Simulation summary

[PBEsol] scheelite-type KTcO4 (I41/a, No. 88), +1.6% (001) biaxial strain: volume per atom = 17 A^3/atom; vs lab value: unstrained KTcO4 (I41/a): volume 16.99 Å³/atom (diffraction)
[r2SCAN] MgPb4SSe4 (I4/m, No. 87), -0.5% (001) biaxial strain: volume per atom = 27 A^3/atom
[SevenNet-0+D3(BJ) (machine-learned potential)] InAl4N2P3 (R3m, No. 160), -1% (0001) biaxial strain: volume per atom = 17 A^3/atom
[SevenNet-l3i5 (machine-learned potential)] LiSr2AuO4 (P4/mmm): volume per atom = 14 A^3/atom
[PBEsol] Mg4IrPtAl2 (P-6m2, No. 187), pressure: 2 GPa: volume per atom = 17 A^3/atom
[PET-OMat-S (machine-learned potential)] CoAuAgIn (I-4m2, No. 119), pressure: 6 GPa: volume per atom = 16 A^3/atom
[HSE03] 9R Li (R-3m, No. 166): volume per atom = 20 A^3/atom; vs lab value: volume 21.06 Å³/atom (20 K, diffraction)
[PBEsol] AlMnNi2C (P4/mmm, No. 123): volume per atom = 10 A^3/atom
[PBEsol] WTi3S4Se4 (R3m, No. 160): volume per atom = 19 A^3/atom
[PBEsol] Pb3Si3N8 (P-6): volume per atom = 14 A^3/atom
[r2SCAN] Ca2NiO4 (I4/mmm, No. 139), FM state: volume per atom = 11 A^3/atom
[PBEsol] HfZr3Ti3In (P3m1, No. 156): volume per atom = 20 A^3/atom
[PET-OMAD-S (machine-learned potential)] In3AlP2Sb2 (Amm2), -2% uniaxial strain along [100]: volume per atom = 28 A^3/atom
[PBEsol] Ir5Ag (P4/mmm, No. 123): volume per atom = 14 A^3/atom
[r2SCAN+rVV10] C6H10F6N2Si (P2/c, No. 13), pressure: 8 GPa: volume per atom = 7 A^3/atom; vs lab value: C6H10F6N2Si (P2/c) at ambient pressure: volume 9.40 Å³/atom (100 K, diffraction)
[r2SCAN+rVV10+SOC] C15Bi2O15W3 (P-1), at 1 GPa (remark: doubtful: the cell isn't fully relaxed): volume per atom = 16 A^3/atom; vs lab value: C15Bi2O15W3 (P-1) at ambient pressure: volume 17.61 Å³/atom (diffraction)